DFT-PBEsol gives AlBaGa2Zn in I-4m2 (-1% strain applied along the [001] axis) a volume of 21.3 Å³/atom. Stillinger-Weber (force field) gives Se2Te5Zn7 in R3m a volume of 26.7 Å³/atom. WC predicts that InAs in P42/mnm has a volume of 29.7 Å³/atom. Experiment gives InAs (F-43m) a volume of 27.79 Å³/atom (diffraction). MACE-MPA-0 (machine-learned potential) predicts that In2N4ScY in R-3m (-0.8% strain applied along the [0001] axis) has a volume of 13.0 Å³/atom. r²SCAN-L gives argentous oxide in P42/mnm a volume of 16.1 Å³/atom. In the lab, Ag2O (Pn-3m) shows a volume of 17.50 Å³/atom (diffraction). DFT-PBEsol predicts that CuMg5 in P-62m has a volume of 19.5 Å³/atom. DFT-r2SCAN predicts that ordered In0.2Al0.8N in R-3m ((0001)-plane biaxial strain: -1.6%) has a volume of 8.8 Å³/atom. DFT-HSE06 gives BaPt3 in R-3m (-4.5% strain applied along the [11-20] axis) a volume of 23.8 Å³/atom. r²SCAN+SOC predicts that Hf4RhZn in P4/mmm ((001)-plane biaxial strain: +3%) has a volume of 19.5 Å³/atom. DFT (LDA) predicts that A15 GaMo3 has a volume of 14.5 Å³/atom. Experiment gives GaMo3 (Pm-3n) a volume of 15.05 Å³/atom (2 K, diffraction). DFT (LDA) gives GeS3Se3Zr2 in P3m1 ((10-10)-plane biaxial strain: -1.5%) a volume of 20.9 Å³/atom. DFT-r2SCAN predicts that CGeSi8 in R3m has a volume of 18.4 Å³/atom. SevenNet-0 (machine-learned potential) predicts that CoGa3Ni2 in P4/mmm (under an applied pressure of 2 GPa) has a volume of 12.1 Å³/atom. DFT-r2SCAN predicts that NiPtAg2O4 in P2/m (+3% uniaxial strain along [010]) has a volume of 13.0 Å³/atom. DFT-PBEsol gives InO3Sb in R3m a volume of 15.7 Å³/atom. DFT-r2SCAN predicts that Al3Co2Rh in Cmmm has a volume of 12.0 Å³/atom. DFT-PBEsol predicts that La4O9Y2 in P-3m1 has a volume of 15.1 Å³/atom. DFT-r2SCAN gives Hf4ZrCu in P4/mmm a volume of 20.6 Å³/atom. DFT-PBEsol predicts that KS2Sc in R-3m has a volume of 22.2 Å³/atom. As measured, KS2Sc (R-3m) has a volume of 22.76 Å³/atom (292 K, diffraction). BEEF-vdW predicts that GeW in P213 has a volume of 15.7 Å³/atom. DFT (LDA) gives CaHgO2 in R-3m a volume of 16.3 Å³/atom. DFT-PBEsol gives Mg2Zn3S5 in Imm2 a volume of 20.5 Å³/atom. PET-OMAD-S+D3(BJ) (machine-learned potential) gives In7As2Sb5 in R3m a volume of 31.6 Å³/atom. DFT-r2SCAN predicts that B4Pt3Rh in C222 has a volume of 13.6 Å³/atom.